Calculated properties

crystal  space group  case  theory  remark  result  experiment
Al1 B5 N4 P2  No. 8  -  rev-vdW-DF2  -  calculated smallest direct gap 1.237 eV  -
Cu2 Ni1 Pt1  No. 12  -1.5% biaxial strain in the (010) plane  PBE  -  average volume per atom 12.5 Å3/atom  -
BaSrHfZrO6  F-43m  -  HSE06@PBE  -  calculated smallest direct gap 5.290 eV  -
S3 Se1 Te2 Zn6  No. 156  +0.8% biaxial strain in the (0001) plane  PBE  -  calculated band gap 0.65 eV  -
Mg2 O3 Zn1  No. 12  -1% biaxial strain in the (001) plane  rigid-ion Morse (force field)  -  average volume per atom 9.2 Å3/atom  -
BaBrI  F-43m  at 4 GPa  MACE-MPA-0+D3(BJ) (machine-learned potential)  -  average volume per atom 37.8 Å3/atom  -
Co1 Ni1  No. 221  -  r2SCAN  -  mean density of states in a window of roughly ±0.2 eV centred on E_F 1.155 states/eV per atom; Fermi velocity averaged over the Fermi surface 3.547 10⁵ m/s; spin polarization near the Fermi level -75.30 %; maximum spin magnetic moment on a single atom 1.926 μB  Co1 Ni1 (alloy, Fm-3m): ordered moment 1.8 μB (for Co, neutron diffuse scattering)
In2GaAsSb2  P3m1  +2% uniaxial strain along [1-100]  r2SCAN  -  strain-induced change in total energy 2.351 meV/atom; uniaxial normal stress (compression negative) 1.331 GPa  -
Hf5 Sc1  No. 189  -  r2SCAN  -  mean density of states in a window of roughly ±0.2 eV centred on E_F 0.619 states/eV per atom  -
C5 Sn3  No. 215  -  PBEsol  -  ρ_calc 6.753 g/cm³; nearest-neighbor distance averaged over all atoms 1.844 Å; a 4.677 Å; average nearest-neighbor distance at the 4-coordinate C site 1.967 Å  -
Br1 Ge1 I1  -  2D form, +0.5% biaxial strain in its plane  PBEsol  doubtful  IP 6.33 eV  -
Cd1 Cs2 O6 S2  No. 166  -  MACE-MPA-0+D3(BJ) (machine-learned potential)  -  average volume per atom 18.3 Å3/atom  -
Li4MnF7  F-43m  -  r2SCAN  -  magnetic moment per atom 0.33 μB per atom  -
Ta4VN5  I4/m  -  LDA  -  magnetic moment per atom 0.13 μB per atom  -
In1 Sn1 Sr1  No. 194  -  LAK  doubtful: it includes the strain energy of another functional's geometry  E_f -0.52 eV atom⁻¹  -
C1 N2 Nb1 Zr2  No. 107  -  PBEsol  -  (ρλ)_c 19.81 10⁻¹⁶ Ω m²  -